First-principles data

PW91 predicts that Ga3W [I4/mmm, tetragonal] has a formation energy of 0.18 eV per atom.
TPSS predicts that ordered Zr0.5Hf0.5O2 [P2_1, monoclinic] (remark: doubtful: it includes the strain energy of another functional's geometry) has a formation energy of -3.57 eV per atom.
PET-OMat-S (machine-learned potential) predicts that ordered Hf0.25Ti0.75Si [Pmc2_1, orthorhombic] has a formation energy of -0.77 eV per atom.
PBEsol gives Br3Cl3Ge2Tl2 [P-4m2, tetragonal] a formation energy of -0.82 eV per atom.
r²SCAN predicts that CN2V2W [Pm, monoclinic] has a formation energy of -0.69 eV per atom.
MACE-MPA-0 (machine-learned potential) gives PtSe2Te2W [P3m1, trigonal] (remark: doubtful: it includes the strain energy of another functional's geometry) a formation energy of -0.12 eV per atom.
AM05 gives baddeleyite-type NOTa a formation energy of -2.10 eV per atom.
When NTi (Fm-3m) is measured, the formation enthalpy is -337.86 kJ/mol (298 K). WC predicts that NTi has a formation energy of -1.95 eV per atom.
LDA gives GeSi5 [P3m1] a formation energy of 0.01 eV per atom.
MACE-MPA-0 (machine-learned potential) predicts that a sheet of Ta3NbSe8 has a formation energy of -0.80 eV per atom.
PBE+U gives Br2Gd2O7Re2 [C2/m, monoclinic] a formation energy of -2.49 eV per atom.
PBEsol gives Fe2NiPt [Cmmm, orthorhombic] a formation energy of -0.11 eV per atom.
r²SCAN gives Al6Co2RhRu3 [Cmmm, orthorhombic] a formation energy of -0.77 eV per atom.
LDA predicts that NbSeTe [P3m1, trigonal] (remark: doubtful: it includes the strain energy of another functional's geometry) has a formation energy of -0.65 eV per atom.
Experiment gives BN (P63/mmc) a formation enthalpy of -254.4 kJ/mol (hexagonal, 298 K). vdW-DF-C09 predicts that h-BN (P63/mmc starting geometry) has a formation energy of -1.55 eV per atom.
MACE-MPA-0 (machine-learned potential) gives Al3C6Ti4 [P6_3/mmc, hexagonal] a formation energy of -0.54 eV per atom.
PBE gives Fe2Mo2NbSc [Imm2, orthorhombic] a formation energy of -0.01 eV per atom.
PET-MAD-S 1.6 (machine-learned potential) gives Si4VW [C2/m, monoclinic] a formation energy of -0.37 eV per atom.
Experimentally, MnTe (P63/mmc) has a formation enthalpy of -111.3 kJ/mol (powder, 298 K, calorimetry). MS2 predicts that α-MnTe [P63/mmc] (remark: doubtful: it includes the strain energy of another functional's geometry) has a formation energy of -0.28 eV per atom.
optB88-vdW gives MoNbSe2Te2 [P-6m2, hexagonal] a formation energy of -0.46 eV per atom.
r²SCAN gives CGe4Sn [P3m1, trigonal] a formation energy of 0.54 eV per atom.
PBE+U predicts that B2Co2Na2O7 [P-31c, trigonal] has a formation energy of -2.01 eV per atom.
In experiments on Ge3N4 (phase not stated), the formation enthalpy is -65.3 kJ/mol (298 K). LDA predicts that alpha-Ge3N4 has a formation energy of -0.47 eV per atom.
r²SCAN gives Ta3Te4 [P6_3/m, hexagonal] a formation energy of -0.34 eV per atom.
LDA predicts that AlCCrTi [P-6m2, hexagonal] (P3m1-type order, 0% pairs of dissimilar atoms) (remark: doubtful: it includes the strain energy of another functional's geometry) has a formation energy of -0.48 eV per atom.
SevenNet-l3i5 (machine-learned potential) predicts that S2SnZn [P-6m2, hexagonal] (remark: doubtful: it includes the strain energy of another functional's geometry) has a formation energy of -0.45 eV per atom.
r²SCAN gives Cu3InO2 [Pmma, orthorhombic] (remark: doubtful) a formation energy of -0.48 eV per atom.
PET-OMat-S+D3(BJ) (machine-learned potential) predicts that GaInN4Y2 [R3m, rhombohedral] has a formation energy of -0.92 eV per atom.
PET-MAD-S 1.6 (machine-learned potential) gives N6Nb5Zr [P-6m2, hexagonal] a formation energy of -1.44 eV per atom.
SevenNet-l3i5+D3(BJ) (machine-learned potential) predicts that MgHgZnTe3 [C222] has a formation energy of -0.43 eV per atom.
PET-OMat-S (machine-learned potential) gives NiPbTh [P-62m, hexagonal] a formation energy of -0.37 eV per atom.
SevenNet-l3i5 (machine-learned potential) gives Al5As5GaP [P3m1, trigonal] a formation energy of -0.25 eV per atom.